First-principles data

HgBr (space group I4/mmm) / PET-OMAD-S+D3(BJ) (machine-learned potential) (remark: without LO-TO splitting) / top zone-centre optical mode 209 cm⁻¹; vs observed: highest zone-centre phonon 221 cm⁻¹ (tetragonal, Raman spectroscopy)
4H-Ge, +2.25% (0001) biaxial strain, out-of-plane dimension fixed / CHGNet 0.3.0 (machine-learned potential) (remark: without LO-TO splitting) / top zone-centre optical mode 164 cm⁻¹; vs observed: unstrained Ge (diamond, Fd-3m): highest zone-centre phonon 300.6 cm⁻¹ (Raman)
BiPSeTe2 (space group R3m) / PET-OMat-S+D3(BJ) (machine-learned potential) (remark: without LO-TO splitting) / top zone-centre optical mode 292 cm⁻¹
LaGe3 (space group Pm-3m) / MACE-MPA-0 (machine-learned potential) (remark: without LO-TO splitting) / top zone-centre optical mode 171 cm⁻¹